DFT results

Al<sub>2</sub>GeI<sub>8</sub> [C2/m]
functional: optB86b-vdW
formation energy from the elements: -0.6 eV atom⁻¹

silver mercury tin selenide Ag<sub>2</sub>HgSnSe<sub>4</sub> [I-42m]
functional: r²SCAN+rVV10
formation energy from the elements: -0.3 eV atom⁻¹

BaCaO2 [R-3m]
functional: r²SCAN+rVV10
formation energy from the elements: -3.0 eV atom⁻¹

CrB-type NiHf
functional: r2SCAN meta-GGA
formation energy from the elements: -0.5 eV atom⁻¹
observed: formation enthalpy = -96.7 kJ/mol (by direct synthesis calorimetry)

TaHg<sub>2</sub>OF<sub>5</sub> [P1]
functional: r²SCAN+D4
formation energy from the elements: -2.5 eV atom⁻¹

niobium diantimonide [C2/m]
functional: vdW-DF3-opt2
formation energy from the elements: -0.3 eV atom⁻¹

Ca-Ag-Hg-Pb compound Ca<sub>3</sub>AgHg<sub>2</sub>Pb<sub>3</sub> [P-6m2]
functional: r2SCAN meta-GGA
formation energy from the elements: -0.5 eV atom⁻¹

calcium silver antimonide CaAgSb [Pnma]
functional: r2SCAN meta-GGA
formation energy from the elements: -0.8 eV atom⁻¹

barium magnesium silicide BaMgSi [P4/nmm]
functional: r2SCAN meta-GGA
formation energy from the elements: -0.5 eV atom⁻¹

thallium triiodide [C2/m]
functional: r²SCAN+rVV10
formation energy from the elements: -0.3 eV atom⁻¹

Mg₂AsBr [No. 122]
functional: HSE06+D3
formation energy from the elements: -0.9 eV atom⁻¹

La4H9 [P4/mmm]
functional: r²SCAN+rVV10
formation energy from the elements: -0.7 eV atom⁻¹